Simulation summary

* wurtzite ZnO: SevenNet-0 (machine-learned potential) bulk elastic modulus 134 GPa [experiment: bulk modulus 144 GPa (wurtzite (B4), ultrasonic pulse technique)]
* SiC (P63/mmc, No. 194): PET-OMAD-S (machine-learned potential) E − E(P3m1) 725.0 meV/atom
* In3Ga3N4As2 (Cm, No. 8), +3% biaxial (001) strain at constant perpendicular cell length: DFT (PBEsol) density of states N(E) averaged over approximately E_F ± 0.4 eV 0.092 states/eV per atom, average in-plane stress (tensile positive) 4.093 GPa
* H2HgSnO4 (Pmc21, No. 26), +2% (001) biaxial strain: HSE06@PBE theoretical energy band gap 1.68 eV
* RbCrNb2O7 (Pmc21, No. 26): PBE+U lattice parameter a 11.07 angstrom, lattice parameter b 5.196 angstrom, c 5.438 angstrom
* Al2NP (R3m, No. 160): mBJ theoretical energy band gap 0.39 eV
* SnS2, sheet: DFT (PBE) (remark: without LO-TO splitting) highest Γ-point phonon frequency 345 cm^-1
* CaWO4 (I41/a, No. 88), -2% (001) biaxial strain: PET-OMat-S (machine-learned potential) V/N 13.2 Å³ per atom [experiment: unstrained CaWO4 (I41/a): volume 13.04 Å³/atom (298 K, diffraction)]
* BN (P-6m2, No. 187), +1.5% (0001) biaxial strain: r2SCAN+rVV10 ε_zz (z normal to the (0001) plane) 0.087 %
* CdI2, free-standing 2D crystal: HSE06@PBE theoretical minimum direct band gap 3.564 eV
* MgZn4Se3Te2 (R3m, No. 160): DFT (PBEsol) formation enthalpy -0.63 eV/atom
* Ta7Fe3B8 (P6/mmm, No. 191): DFT (PBE) largest local magnetic moment (spin contribution) 1.760 μ_B
* L21 YCu2In: DFT (PBE) formation enthalpy -0.33 eV/atom
* HfZr2VN4 (Pmm2, No. 25), +2.4% strain applied along the [010] axis: DFT (PBE) magnetic moment 0.18 Bohr magnetons per atom
* YAlN2 (P-6m2): DFT (PBE) stiffness matrix element C13 81.56 GPa, stiffness matrix element C33 269.2 GPa, stiffness matrix element C44 114.5 GPa, Hill-averaged Poisson ratio 0.340
* bulk Janus 3R-MoSSe: optB88-vdW V/N 19.6 Å³ per atom